| formula | space group | case | theory | result | experiment |
|---|---|---|---|---|---|
| RuZrN₂ | R3̄m | - | GW (G₀W₀@PBE) | calculated E_gap 0.96 eV | - |
| double perovskite OsCaBa₂O₆ | - | at 6 GPa | PBE | magnetization M 0.19 μB per atom | - |
| AlIn₅P₆ | P4̄m2 | -1.2% uniaxial strain along [001] | WC | CBM effective mass 0.07 m_0 | - |
| cubic cadmium(II) fluoride | - | - | PBEsol | calculated smallest direct gap 3.375 eV | smallest direct gap 8.4 eV |
| TiCo₆SiGe₅ | P6mm | +1.5% uniaxial strain along [0001], other dimensions held | SevenNet-l3i5 (machine-learned potential) | strain energy Es 3.199 meV atom⁻¹; tension-positive uniaxial stress 5.242 GPa | - |
| GaTlPAs | Pmm2 | +2% uniaxial strain along [001] | r²SCAN+D3(BJ) | calculated E_gap 0.00 eV | - |
| CdMgGe₂O₄ | P4mm | - | LDA | CBM effective mass 0.82 m_0 | - |
| Zr₂ScC₃ | I4/mmm | +4.5% biaxial strain in the (110) plane, other dimensions held | LDA | DOS near EF (about ±0.2 eV) 0.354 states/eV per atom; strain energy Es 73.65 meV atom⁻¹; mean in-plane stress σ∥ (positive = tensile) 19.40 GPa | - |
| TiCoO₂Br₂ | - | 2D sheet, +2% uniaxial strain in its plane, at right angles to a shortest lattice vector | PBEsol | calculated E_gap 0.00 eV | - |
| Co₃Ir | Cmc2₁ | +0.8% biaxial strain in the (001) plane | PBE | longest Co–neighbour distance in the first coordination sphere 2.628 Å; relative change in the (001) interplanar spacing -0.539 % | - |
| BC₂N | P222₁ | -2.4% biaxial strain in the (010) plane | PBE | static dielectric constant ε0 6.6 | - |
| Al5BAs6 | P3m1 | - | LAK | calculated smallest direct gap 0.668 eV | - |